{"compound": "hexagonal ordered Si0.5Ge0.5", "space_group": "P-6m2, no. 187", "method": "r²SCAN", "volume [Å³ per atom]": 21.3}
{"compound": "orthorhombic Cu2CoI4", "space_group": "Fmm2, no. 42", "method": "PBEsol", "volume [Å³ per atom]": 28.9}
{"compound": "orthorhombic PtNi5Si6", "space_group": "Pmm2, no. 25", "method": "PET-OMat-S (machine-learned potential)", "remark": "doubtful", "volume [Å³ per atom]": 12.2}
{"compound": "Lu2Cu2SrPbS6", "space_group": "Amm2", "system": "-0.75% uniaxial strain along [100]", "method": "PBEsol", "volume [Å³ per atom]": 20.1}
{"compound": "trigonal AlGeSb", "space_group": "P-3m1, no. 164", "method": "PET-MAD-S 1.6 (machine-learned potential)", "volume [Å³ per atom]": 27.9}
{"compound": "monoclinic HgMoO4", "space_group": "C2/c, no. 15", "method": "PBEsol", "volume [Å³ per atom]": 13.6, "expt.": "volume = 13.58 Å³/atom (diffraction)"}
{"compound": "hexagonal VAg3", "space_group": "P6_3/mmc, no. 194", "method": "PBEsol", "volume [Å³ per atom]": 16.4}
{"compound": "Mn3Ir", "space_group": "P63/mmc", "method": "r²SCAN+rVV10", "volume [Å³ per atom]": 11.3}
{"compound": "trigonal Nb2C", "space_group": "P-3m1, no. 164", "method": "PET-OMat-S (machine-learned potential)", "volume [Å³ per atom]": 14.3}
{"compound": "W4Cr9", "space_group": "R-3m", "system": "-0.8% biaxial strain in the (0001) plane", "method": "PBEsol", "volume [Å³ per atom]": 12.6}
{"compound": "Pb2HfO4", "space_group": "I4/mmm", "system": "at 15 GPa", "method": "PBEsol", "volume [Å³ per atom]": 14.0}
{"compound": "tetragonal AgAlPbSe4", "space_group": "I-4, no. 82", "method": "HSE06", "volume [Å³ per atom]": 28.6}